We ran DFT (r2SCAN) on W and found that its B_0 is 321 GPa. In the lab, W (Im-3m) shows a bulk modulus of 323.2 GPa (300 K).
We ran GLLB-SC on Mo1 Se1 Te1 (P-6m2, No. 187) and found that its orientationally averaged effective hole mass (harmonic average) is 0.895 mₑ.
When Co1 Fe2 Mn1 (P-6m2, No. 187) is calculated with DFT (PBE) (remark: doubtful), the c-axis Drude plasma frequency is 5.199 eV, the mean ρ_0 × λ over crystal directions is 5.547 10⁻¹⁶ Ω m², the in-plane ρλ product is 5.388 10⁻¹⁶ Ω m² and the bulk resistivity × MFP, c direction is 5.893 10⁻¹⁶ Ω m².
We ran PBE0@PBE on BiAsN2F2 (C2/c) and found that its calculated E_g (direct) is 3.929 eV.
When NiAs-type CrTe (P6₃/mmc, No. 194) (shear strain of +1.5% between the [11-20] and [0001] directions) is calculated with DFT (PBEsol), the net magnetic moment μ is 1.91 Bohr magnetons per atom. In the lab, unstrained CrTe (P63/mmc) shows a saturation moment per atom of 1.2 μB (extrapolated to 0 K).
We ran DFT (PBE) on cubic PbTiO3 (Pm-3m) and found that its Hill-averaged Poisson ratio is 0.276, its longitudinal sound velocity v_l (polycrystalline) is 6.042 km s⁻¹, its shear sound speed (polycrystalline) is 3.362 km s⁻¹ and its elastic-constant Debye temperature T_D is 480.3 K. In experiments on PbTiO3 (perovskite, P4mm), the Poisson's ratio is 0.2 (ceramic, approximate). In experiments on PbTiO3 (P4mm), the Debye temperature is 337 K (polycrystal, calorimetric, specific heat).
We ran hybrid DFT (HSE06) on MnMoN2 (P63/mmc) and found that its calculated band-gap energy is 0.00 eV.
We ran DFT (LDA) on anti-CdCl2-type Cs₂O ((0001) biaxial strain, ε = -1.2%) and found that its strain energy E_s is 1.149 meV atom⁻¹ and its direction-averaged in-plane stress σ_ip (positive for tension) is -0.512 GPa.
We ran PET-OMat-S (machine-learned potential) on Au2 Cd1 Sn1 (F-43m, No. 216) and found that its frequency of the lowest Γ-point optical mode (negative values denote imaginary frequencies) is 48.13 cm⁻¹.
When Ge1 P7 Zr4 (Pm, No. 6) is calculated with DFT (PBEsol), the formation energy per atom is -1.05 eV per atom.
We ran DFT (PBE) on PtNiSi2 (Pmn21) (-1% biaxial strain in the (001) plane) and found that its mean atomic volume is 13.7 Å³/atom.
When In2 S1 Se1 (Pm, No. 6) (-2% strain applied along the [100] axis) is calculated with PBE+D3(BJ), the mean atomic volume is 27.5 Å³/atom.
When Al2 Cu3 Pt3 (R-3m, No. 166) is calculated with PET-OMat-S (machine-learned potential), the single-crystal elastic constant C11 is 209.1 GPa, the single-crystal elastic constant C12 is 160.6 GPa, the single-crystal elastic constant C13 is 84.94 GPa, the single-crystal elastic constant C33 is 128.1 GPa and the single-crystal elastic constant C44 is 2.93 GPa.
We ran PET-OMAD-S (machine-learned potential) on Ba3 Nb2 O9 Pb1 (P6₃/mmc, No. 194) ((0001) biaxial strain, ε = -1%) and found that its mean atomic volume is 16.3 Å³/atom.
We ran PET-MAD-S 1.6 (machine-learned potential) on Ag1 N1 Sr1 (P4₂/mmc, No. 131) and found that its modulus of rigidity (Hill average) is 38.18 GPa, its Young's modulus (Voigt–Reuss–Hill average) is 97.71 GPa, its single-crystal elastic constant C11 is 194.7 GPa, its single-crystal elastic constant C12 is 52.85 GPa, its single-crystal elastic constant C13 is 31.29 GPa and its single-crystal elastic constant C33 is 93.37 GPa.
We ran DFT (PBE) on Ba2 O6 Pb1 Zr1 (P4/mmm, No. 123) and found that its formation energy per atom is -2.50 eV per atom.
When As1 Ga1 In1 P1 (P3m1, No. 156) ((0001) biaxial strain, ε = +2.4%) is calculated with DFT (PBEsol) (remark: without LO-TO splitting), the maximum zone-center phonon frequency (no LO-TO splitting) is 310 cm⁻¹.
When Li4NbCu3O8 (C2/m) (+1.5% biaxial strain in the (001) plane) is calculated with DFT (PBEsol), the mean atomic volume is 9.6 Å³/atom.
We ran r2SCAN+D4 on zinc-blende GaSb (F-43m) and found that its orientationally averaged effective hole mass (harmonic average) is 0.064 mₑ. As measured, GaSb (F-43m) has a hole mass of 0.4 m_e (approximate).
We ran MS2 on a 2D form of Mo1 Te2 and found that its electronic DOS in a window of about ±0.4 eV centered on the Fermi energy is 0.247 states/eV per atom.
We ran LDA (VWN) on cubic double perovskite Sr₂CrReO₆ ((110) biaxial strain, ε = +2.4%) (remark: doubtful) and found that its electronic DOS in a window of about ±0.2 eV centered on the Fermi energy is 0.552 states/eV per atom.
When Ru ((11-20) biaxial strain, ε = -1.2%) is calculated with DFT (LDA), the electronic DOS in a window of about ±0.2 eV centered on the Fermi energy is 0.750 states/eV per atom, the ⟨v_F⟩ is 6.880 10⁵ m/s, the strain energy E_s is 9.568 meV atom⁻¹ and the direction-averaged in-plane stress σ_ip (positive for tension) is -9.825 GPa.
We ran DFT (PBE) on sulvanite-type Cu₃TaTe₄ and found that its Hill-averaged Poisson ratio is 0.222, its longitudinal sound velocity v_l (polycrystalline) is 2.875 km s⁻¹, its shear sound speed (polycrystalline) is 1.718 km s⁻¹ and its elastic-constant Debye temperature T_D is 188.4 K.
We ran DFT (PBE) on Pb2V2O7 (Fd-3m) and found that its mean atomic volume is 12.6 Å³/atom. Measurements on Pb2V2O7 (P21/c) find a volume of 14.86 Å³/atom (diffraction).
We ran SevenNet-l3i5 (machine-learned potential) on beta-MoGe2 (I4/mmm) and found that its formation energy per atom is -0.17 eV per atom.
When WZ AlAs (+0.75% strain applied along the [1-100] axis) is calculated with WC, the calculated E_g (direct) is 1.694 eV. In experiments on unstrained AlAs (zinc blende, F-43m), the smallest direct gap is 3.03 eV (300 K).
When Co3 Ir1 Si4 (R3, No. 146) is calculated with DFT (PBE), the lattice parameter along the a axis is 6.404 Å, the c-axis lattice parameter is 7.860 Å, the theoretical density is 8.590 g cm⁻³, the mean nearest-neighbour distance is 2.345 Å, the d_min(Si–first shell) is 2.319 Å and the longest Si–neighbour distance in the first coordination sphere is 2.931 Å.
When AlB2-type CaSi₂ is calculated with DFT (PBEsol), the theoretical density is 2.688 g cm⁻³, the mean nearest-neighbour distance is 2.605 Å, the lattice parameter along the a axis is 4.052 Å, the c-axis lattice parameter is 4.182 Å and the avg. NN distance at the Ca site (12 neighbors) is 3.138 Å. Experiment gives CaSi2 (C12, R-3m) a density of 2.5 g/cm³.
When Au1 Cd1 Li1 Sn1 (F-43m, No. 216) is calculated with DFT (PBEsol), the formation energy per atom is -0.29 eV per atom.
When Al1 N1 Ti3 (Pm-3m, No. 221) (uniaxial ε_[110] = +3%, ε_⊥ = 0) is calculated with DFT (PBE), the mean nearest-neighbour distance is 2.247 Å, the d_min(Al–first shell) is 2.919 Å and the longest Al–neighbour distance in the first coordination sphere is 3.006 Å.
When Hf1 Mo1 N2 (P-3m1, No. 164) (+0.75% strain applied along the [1-100] axis) is calculated with DFT (PBEsol), the mean atomic volume is 10.7 Å³/atom.
We ran DFT (r2SCAN) on Al1 Ga1 Sc2 Se6 (Cm, No. 8) and found that its Se-site bond distance averaged over the first neighbor shell is 2.574 Å.